Computed values

- rhombohedral B4C: revTPSS average volume per atom 7.3 A^3/atom
- huntite-type YAl3(BO3)4: revPBE average volume per atom 9.4 A^3/atom; vs experiment: volume = 9.02 Å³/atom (diffraction)
- γ-CuCl: PBEsol average volume per atom 18.6 A^3/atom; vs experiment: volume = 19.90 Å³/atom (diffraction)
- La3Si2 (P4/mbm, tetragonal): MS2 average volume per atom 27.5 A^3/atom
- Zr2Co (I4/mcm, tetragonal): HSE06 average volume per atom 19.3 A^3/atom; vs experiment: volume = 18.62 Å³/atom (diffraction)
- B2 RuAl (Pm-3m, cubic): r2SCAN0 average volume per atom 13.0 A^3/atom; vs experiment: volume = 13.39 Å³/atom (diffraction)
- B6O (R-3m): LDA average volume per atom 7.1 A^3/atom; vs experiment: volume = 7.37 Å³/atom (diffraction)
- cubic perovskite KNiF3: vdW-DF2 average volume per atom 13.8 A^3/atom
- chrysoberyl (BeAl2O4): r²SCAN average volume per atom 8.1 A^3/atom; vs experiment: volume = 8.14 Å³/atom (diffraction)
- rutile-type MnF2: PBE average volume per atom 13.5 A^3/atom; vs experiment: volume = 13.11 Å³/atom (diffraction)
- NaV2O4 (C2/c, monoclinic): SCAN average volume per atom 11.6 A^3/atom; vs experiment: volume = 11.58 Å³/atom (293 K, diffraction)
- LaAgSb2 (P4/nmm, tetragonal): revPBE average volume per atom 27.5 A^3/atom
- zircon-type CeVO4: BLYP average volume per atom 15.3 A^3/atom; vs experiment: volume = 14.62 Å³/atom (diffraction)
- 2H-WSe2 (P6_3/mmc, hexagonal): PBEsol average volume per atom 20.4 A^3/atom; vs experiment: volume = 20.26 Å³/atom (diffraction)
- HoNiSb (F-43m): revPBE+D3 average volume per atom 20.1 A^3/atom; vs experiment: volume = 20.46 Å³/atom (diffraction)
- zircon LuVO4: r2SCANh average volume per atom 12.7 A^3/atom; vs experiment: volume = 12.80 Å³/atom (298 K, diffraction)
- goslarite (ZnSO4·7H2O): r2SCAN+rVV10 average volume per atom 8.6 A^3/atom
- hcp Cd (P6_3/mmc, hexagonal): r2SCANh average volume per atom 21.7 A^3/atom; vs experiment: volume = 21.59 Å³/atom (diffraction)
- Ni3Sn4 (C2/m): PBEsol average volume per atom 17.5 A^3/atom; vs experiment: volume = 17.86 Å³/atom (diffraction)
- Pb5Ge3O11 (P3, trigonal): AM05 average volume per atom 17.5 A^3/atom; vs experiment: volume = 16.76 Å³/atom (diffraction)
- 1T-ZrS2: vdW-DF-cx average volume per atom 22.1 A^3/atom
- L21 Ru2TiSn: PET-OMATPES (a learned potential that was trained on r2SCAN), at its own relaxed structure and not DFT's average volume per atom 15.3 A^3/atom
- KF (Fm-3m, cubic): optB86b-vdW average volume per atom 18.9 A^3/atom; vs experiment: volume = 19.11 Å³/atom (diffraction)
- BaY2CuO5 (Pnma, orthorhombic): r2SCAN+D3 average volume per atom 13.5 A^3/atom; vs experiment: volume = 13.64 Å³/atom (293 K, diffraction)
- B-type Sm2O3: HSE06+D3 average volume per atom 14.5 A^3/atom; vs experiment: volume = 14.97 Å³/atom (diffraction)
- Pb7Bi4Se13 (C2/m, monoclinic): rev-vdW-DF2 average volume per atom 29.5 A^3/atom; vs experiment: volume = 28.80 Å³/atom (300 K, diffraction)
- B1 YbTe: LAK average volume per atom 32.5 A^3/atom; vs experiment: volume = 32.31 Å³/atom (diffraction)
- PdTe2 (P-3m1, trigonal): revPBE+D3 average volume per atom 23.2 A^3/atom; vs experiment: volume = 23.90 Å³/atom (113 K, diffraction)
- cubic NbC: rVV10 average volume per atom 11.5 A^3/atom; vs experiment: volume = 11.16 Å³/atom (diffraction)
- hexagonal LaBr3 (P63/m): HSE06 average volume per atom 31.7 A^3/atom; vs experiment: volume = 30.98 Å³/atom (diffraction)
- tetragonal U3Si: MACE-MPA-0 (a learned potential that was trained on PBE), at its own relaxed structure and not DFT's average volume per atom 18.9 A^3/atom; vs experiment: volume = 19.77 Å³/atom (diffraction)
- 1T-TiS2: r2SCAN-L average volume per atom 20.0 A^3/atom; vs experiment: volume = 18.96 Å³/atom (diffraction)